DFT results

formula, space group, system, functional, remark, result, lab value
Nb2Ti3N5, "I4/mmm, #139", -, r²SCAN, -, a-axis length 3.053 Å; cell parameter along the c axis 21.57 Å; density 6.596 g/cm3; ⟨d_NN⟩ 2.130 Å; shortest N–neighbor distance in the first coordination shell 2.086 Å; distance from nitrogen to the furthest atom in its first coordination sphere 2.182 Å, -
SnGeSb4Te8, "P2/m, #10", -, r²SCAN, -, E_f 0.00 eV/atom, -
Mg2SSe, "P-4m2, #115", -, WC, -, atomic volume 24.3 A^3/atom, -
Pb3CdSnS5, "I4mm, #107", -, GGA-PBEsol, -, atomic volume 24.3 A^3/atom, -
MgGaAlSe4, "I-4, #82", -, PBEsol+D3, -, computed lowest direct band-gap energy E_dir 2.223 eV, -
NaBiS2, "R-3m, #166", -, PET-OMAD-S (machine-learned potential), without LO-TO splitting, highest phonon wavenumber at q = 0 (without LO–TO splitting) 258 1/cm, -
CuAlAsBr, "I2_12_12_1, #24", "(001) biaxial strain, ε = +1.6%", PBE0, -, computed lowest direct band-gap energy E_dir 2.854 eV, -
CdIn2Se4, "I-42m, #121", -, MACE-MPA-0 (machine-learned potential), -, atomic volume 30.6 A^3/atom, -
GeSi7, "Amm2, #38", -, LDA, -, hole effective mass (harmonic mean over directions) 0.210 mₑ, -
NiCu4, C2/m, -0.5% biaxial strain in the (100) plane, LDA, -, distance from nickel to the furthest atom in its first coordination sphere 2.474 Å; strain component in the direction normal to (100) 0.489 %, -
rutile-type SiO2, -, -, PET-OMat-S (machine-learned potential), -, atomic volume 8.0 A^3/atom, volume = 7.77 Å³/atom (diffraction)
BiSbS3, Pnma, on the lattice of BiSbSe3, HSE06@PBE, -, computed lowest direct band-gap energy E_dir 2.066 eV, -
Mn5FeSn2, "Amm2, #38", "+2.4% (010) biaxial strain, out-of-plane dimension fixed", PET-OMat-S (machine-learned potential), -, total energy per atom referenced to zero strain 11.89 meV/atom; average of the two in-plane principal stresses (tension taken as positive) 4.797 GPa, -
Sr2AlNbO6, "P4/mmm, #123", -, GGA-PBE, -, atomic volume 12.3 A^3/atom, -
NbTi3O8, "Pmm2, #25", -, MACE-MPA-0 (machine-learned potential), without LO-TO splitting, highest phonon wavenumber at q = 0 (without LO–TO splitting) 799 1/cm, -
In2PAs, "P-4m2, #115", "(001) biaxial strain, ε = +2.25%", PBE+D3, -, total energy per atom referenced to zero strain 5.874 meV/atom; average of the two in-plane principal stresses (tension taken as positive) 1.530 GPa, -